Calculated properties

Calculations on SnSi11 (space group R3) with DFT (r2SCAN) yield a volume of 21.2 Å³ per atom.

Calculations on ScYTi2O6 (space group R32) (at 4.5 GPa) with DFT (PBEsol) yield a calculated E_gap of 0.00 eV.

With DFT (PBE), we obtain for GaAlAs2 (space group P-4m2, tetragonal) a calculated E_gap of 0.88 eV.

Calculations on Co2GeSi (space group P2_1, monoclinic) with DFT (PBE) yield a volume of 11.7 Å³ per atom.

With PBEsol+D3(BJ), we obtain for BaHg3 (space group Pm-3m, cubic) an E_form of -0.39 eV atom⁻¹.

With DFT (r2SCAN), we obtain for TiTaRuCu (space group F-43m, cubic) (under an applied pressure of 6 GPa) a volume of 14.6 Å³ per atom.

With DFT-LDA, we obtain for HfTiI8 (space group P2, monoclinic) (remark: doubtful) a me* of 2.09 m_0.

Calculations on Sr2HfSnO6 (space group P4/mmm) (at 2.5 GPa) with DFT (PBEsol) yield a relative change in volume ΔV/V0 of -1.438 %.

Calculations on Cu2O (space group Pn-3m) (+2.25% shear strain between [001] and [110]) with rigid-ion Morse (force field) (remark: without LO-TO splitting) yield a highest Γ-point phonon frequency of 708 cm-1. In experiments on unstrained Cu2O (Pn-3m), the highest zone-centre phonon is 79 meV (Γ4- (Γ15-) mode).

Calculations on InGaAlP3 (space group P3m1) (-2.25% uniaxial strain along [1-100]) with GFN1-xTB (tight binding) yield a softest optical mode frequency at q = 0 (negative if unstable) of 49.00 cm-1.

Calculations on Zn2SSe (space group Cm, monoclinic) with DFT (PBEsol) yield a cell length a of 12.88 Å, a unit-cell parameter b of 3.885 Å, a lattice constant c of 6.730 Å, a mass density of 4.844 g/cm^3, an avg. NN distance rNN of 2.349 Å and a β (conventional cell) of 100.1 deg.

Calculations on Bi3AlO6 (space group R3) with HSE06@PBE yield a calculated E_gap of 3.47 eV.

Calculations on CuInW2O8 (space group P2, monoclinic) (under uniaxial strain of -2% in the [001] direction) with DFT (r2SCAN) (remark: doubtful) yield a hole effective mass mh* harmonically averaged over directions of 3.103 m_0.

With DFT (PBEsol), we obtain for Co4SiGe (space group P-6m2, hexagonal) an E_form of -0.31 eV atom⁻¹.

With SevenNet-l3i5 (machine-learned potential), we obtain for cubic K3Bi a compression modulus of 12 GPa.

Calculations on SrAl2HfO6 (space group P4/mmm) (on the lattice of BaAl2HfO6) with DFT (r2SCAN) yield a calculated smallest valence-to-conduction band gap at the same k-point of 3.102 eV.

With PET-OMAD-S (machine-learned potential), we obtain for NbIr3 (space group Pm-3m) (at 7.5 GPa) a volume of 14.3 Å³ per atom. As measured, NbIr3 (Pm-3m) at ambient pressure has a volume of 14.75 Å³/atom (diffraction).

Calculations on In5Cl9 (space group R-3c, rhombohedral) ((0001) in-plane biaxial strain of +2.4%) with hybrid DFT (HSE06) yield a calculated E_gap of 3.71 eV.

Calculations on 4H-Ge (space group P6_3/mmc, hexagonal) ((10-10) in-plane biaxial strain of +2.25%) with DFT (PBEsol) (remark: without LO-TO splitting) yield a highest Γ-point phonon frequency of 282 cm-1. Measurements on unstrained Ge (diamond, Fd-3m) find a highest zone-centre phonon of 300.7 cm⁻¹ (single crystal, 298 K, Raman scattering).

With DFT (PBE), we obtain for MoAl2 (space group I4/mmm, tetragonal) a density of states within about 0.2 eV of the Fermi energy of 0.935 states/eV per atom and a ⟨vF⟩ of 3.030 10⁵ m/s.

Calculations on In2Ga5AlN8 (space group P3m1, trigonal) ((0001) in-plane biaxial strain of -1.6%) with DFT (PBE) yield a calculated E_gap of 0.50 eV.

With DFT (r2SCAN), we obtain for Sr2CaTi2O7 (space group I4mm, tetragonal) (remark: doubtful: it includes the strain energy of another functional's geometry) an E_form of -3.43 eV atom⁻¹.

Calculations on In2NAs (space group R3m) with DFT-LDA yield a density of states within about 0.2 eV of the Fermi energy of 0.178 states/eV per atom and a ⟨vF⟩ of 3.885 10⁵ m/s.

Calculations on Ga2PSb (space group P-4m2, tetragonal) (at the lattice parameters of In2PSb) with DFT (PBE) yield a softest optical mode frequency at q = 0 (negative if unstable) of 72.86 cm-1.